Calculated properties

Pd3Pt2Ge2Si3 in P3m1, No. 156 by LDA → electronic density of states near the Fermi level (within about 0.2 eV) 0.404 states/eV per atom
ordered Si0.375Ge0.625 in Pmm2, No. 25, +1.5% (100) biaxial strain by r2SCAN (remark: without LO-TO splitting) → top zone-centre optical mode 448 cm^-1
BiSbTe3, nanosheet by WC (remark: doubtful) → computed min. direct gap 1.123 eV
ordered In0.5Al0.5N in P3m1, No. 156 by HSE06@PBE → computed energy gap 2.04 eV [experimental value: In0.5Al0.5N (alloy, wurtzite, P63mc): optical gap 2.56 eV (film, sputtered on sapphire, degenerate n-type 10^20-10^21 cm-3, Burstein-Moss shifted)]
wurtzite AlSb in P6_3mc, No. 186, +2.25% (0001) biaxial strain by MS2 → direction-averaged hole mass m_h (harmonic mean) 0.224 m_e, energy difference ΔE with respect to the unstrained lattice 11.49 meV per atom, avg. in-plane stress (+ = tension) 2.712 GPa [experimental value: unstrained AlSb (F-43m): hole mass 0.4 m_e (mean value)]
3C-SiC in F-43m, No. 216 by SCAN → V/N 10.3 Å^3/atom [experimental value: volume 10.35 Å³/atom (diffraction)]
In2PI in P-6m2, No. 187, under 1 GPa pressure by rev-vdW-DF2 → computed energy gap 0.45 eV
WSe3 in P6/mmm, No. 191 by PBE → electronic density of states near the Fermi level (within about 0.4 eV) 0.734 states/eV per atom